At the r2SCAN+D3(BJ) level, GaTaO$_{4}$ (gallium tantalate) in F$\bar{4}$3m, #216 (cell parameters taken from GaVO$_{4}$) shows a frequency of the lowest Γ-point optical mode (negative values denote imaginary frequencies) of -221.4 cm-1, a relative permittivity ε$_{r}$ (electronic contribution, averaged over directions) of 2.243, a polarization-averaged long-wavelength refractive index of 1.498 and a n$_{e}$ − n$_{o}$ of 0.000.
At the PET-MAD-S 1.6 (machine-learned potential) level, Ba$_{4}$Mg$_{2}$BiAsSb$_{2}$ in Pm, #6 shows an atomic volume of 37 Å³/atom.
According to MACE-MPA-0 (machine-learned potential), ordered PbS$_{0.6}$Te$_{0.4}$ in I$\bar{4}$m2, #119 has an atomic volume of 37 Å³/atom.
According to GFN1-xTB (tight binding), Al$_{5}$NPAs$_{3}$ in Cm, #8 has a Voigt–Reuss–Hill shear modulus of 32.61 GPa, an E$_{Hill}$ of 84.64 GPa, a highest Γ-point phonon frequency of the simulation cell of 479.8 cm-1, a Poisson's ratio (Voigt–Reuss–Hill average) of 0.298, an empirical Vickers hardness estimate of 4.924 GPa and a longitudinal wave speed c$_{L}$ in a polycrystal of 5.684 km/s.
According to HSE06, La3Zn2Ga in P4/mmm (+1.5% biaxial strain in the (100) plane, other dimensions held) has a frequency of the lowest Γ-point optical mode (negative values denote imaginary frequencies) of 55.55 cm-1.
At the PBEsol level, BeCd$_{4}$SSe$_{4}$ in Imm2, #44 shows a polycrystalline shear wave velocity of 1.866 km/s and a Debye temperature from elastic constants of 214.1 K.
According to LDA, TiTa$_{2}$C$_{3}$ in C2/m, #12 has an average DOS within approximately ±0.4 eV of the Fermi level of 0.310 states/eV per atom.
At the r2SCAN level, YNbSe4 in I41/a (remark: doubtful) shows a relative permittivity ε$_{r}$ (electronic contribution, averaged over directions) of 10.31 and a polarization-averaged long-wavelength refractive index of 3.210.
At the PBEsol level, CaAgAl$_{4}$Ge$_{2}$ in R$\bar{3}$m, #166 (remark: without LO-TO splitting) shows a maximum zone-center phonon frequency (no LO-TO splitting) of 300 cm-1.
According to PET-OMat-S (machine-learned potential), Mg$_{3}$BN$_{3}$ (magnesium boron nitride) in P4/mmm, #123 (remark: without LO-TO splitting) has a maximum zone-center phonon frequency (no LO-TO splitting) of 1721 cm-1.
According to r2SCAN+D3(BJ), ordered ZnSe$_{0.5}$Te$_{0.5}$ in P$\bar{4}$m2, #115 (uniaxially strained by +1.5% along [001]) has a computed minimum vertical band gap of 1.482 eV. Experimentally, unstrained ZnSe0.5Te0.5 (alloy, F-43m) has a band gap of 2.12 eV.
According to PBEsol, KLaSe$_{2}$ in P$\bar{3}$m1, #164 has an atomic volume of 32 Å³/atom.
According to r2SCAN, Ga$_{3}$AlSbP$_{3}$ in Pm, #6 has a direction-averaged hole mass m$_{h}$ (harmonic mean) of 0.216 m₀.
According to r2SCAN, ordered Zn$_{0.5}$Hg$_{0.5}$Se in P$\bar{4}$m2, #115 has an orientation-averaged phonon thermal conductivity at 300 K of 1.840 W/(m·K), an in-plane (⊥ c) lattice thermal conductivity at 300 K of 2.096 W/(m·K), a c-axis phonon thermal conductivity κ$_{ph}$ at T = 300 K of 1.327 W/(m·K) and an isotopically pure lattice thermal conductivity κ$_{pure}$ at 300 K, averaged over x, y and z of 1.856 W/(m·K).
At the rVV10 level, 1T-Sc$_{2}$CCl$_{2}$ shows a computed minimum vertical band gap of 1.126 eV.
According to vdW-DF3-opt2, YTaGe in P4/nmm has an atomic volume of 21 Å³/atom.
At the vdW-DF-cx level, SrAu$_{2}$Zn in R$\bar{3}$m, #166 (remark: doubtful: it includes the strain energy of another functional's geometry) shows a ΔH$_{f}$ of -0.5 eV per atom.
According to MACE-MPA-0 (machine-learned potential), YPt2Al3 in P6/mmm (remark: without LO-TO splitting) has a maximum zone-center phonon frequency (no LO-TO splitting) of 380 cm-1.
At the LDA level, MnFe$_{2}$Ni in I4/mmm, #139 (biaxially strained by +1% in the (001) plane) (remark: doubtful) shows an average DOS within approximately ±0.2 eV of the Fermi level of 1.164 states/eV per atom, a mean Fermi velocity ⟨v$_{F}$⟩ of 2.338 10⁵ m/s, a near-E$_{F}$ spin polarization of -23.97 % and a highest spin moment of any atom of 1.833 Bohr magnetons.
At the PBEsol level, LaAuAsH in P3m1 shows an atomic volume of 18 Å³/atom.
At the PET-OMAD-S (machine-learned potential) level, YAgSe$_{2}$ in C2/m, #12 shows a ΔH$_{f}$ of -1.2 eV per atom.
At the PET-OMAD-S (machine-learned potential) level, hcp Ba in P63/mmc (started as Cmcm) shows an atomic volume of 58 Å³/atom. Experiment gives Ba (Im-3m) a volume of 63.44 Å³/atom (300 K, diffraction).
According to GW (G0W0@HSE06), zinc-blende beryllium selenide in F$\bar{4}$3m, #216 (biaxially strained by +2.4% in the (111) plane) has a computed minimum vertical band gap of 5.605 eV. As measured, unstrained BeSe (zincblende, F-43m) has a smallest direct gap of 5.5 eV (direct gap at zone centre).
According to PBEsol, Mg2GeO4 in Fd-3m (+2% biaxial strain in the (001) plane) has a static dielectric constant κ of 9.
According to mBEEF, Cs$_{2}$HgSe in Fm$\bar{3}$m, #225 has a ΔH$_{f}$ of -0.9 eV per atom.
At the HSE06 level, SnS$_{2}$ (tin disulfide) in Pbcn, #60 shows a computed energy gap of 0.0 eV. In experiments on SnS2 (2H), the band gap is 2.18 eV.
At the RS-DDH level, KZnCl$_{3}$ in Cmc2$_{1}$, #36 shows a computed minimum vertical band gap of 7.332 eV.
According to LAK, Rb4GaBr5 in I4 has a direction-averaged hole mass m$_{h}$ (harmonic mean) of 1.865 m₀.
At the HSE06 level, TiSi$_{2}$C$_{3}$ in P6$_{3}$mc, #186 shows a computed energy gap of 1.9 eV.
At the HSE06 level, scheelite-type lutetium orthovanadate (pressure: 10 GPa) (remark: without LO-TO splitting) shows a maximum zone-center phonon frequency (no LO-TO splitting) of 905 cm-1. In the lab, LuVO4 (I41/a) at ambient pressure shows a highest zone-centre phonon of 830 cm⁻¹ (Raman).
According to rSCAN, GaAl$_{2}$P$_{3}$ in Imm2, #44 (pressure: 4 GPa) has a computed minimum vertical band gap of 2.180 eV.
At the MACE-MPA-0 (machine-learned potential) level, CdSnGeZnO$_{4}$ in Pm, #6 (+1.5% shear, axes [010] and [001]) shows a total energy per atom referenced to zero strain of 0.178 meV atom⁻¹ and a τ of 0.233 GPa.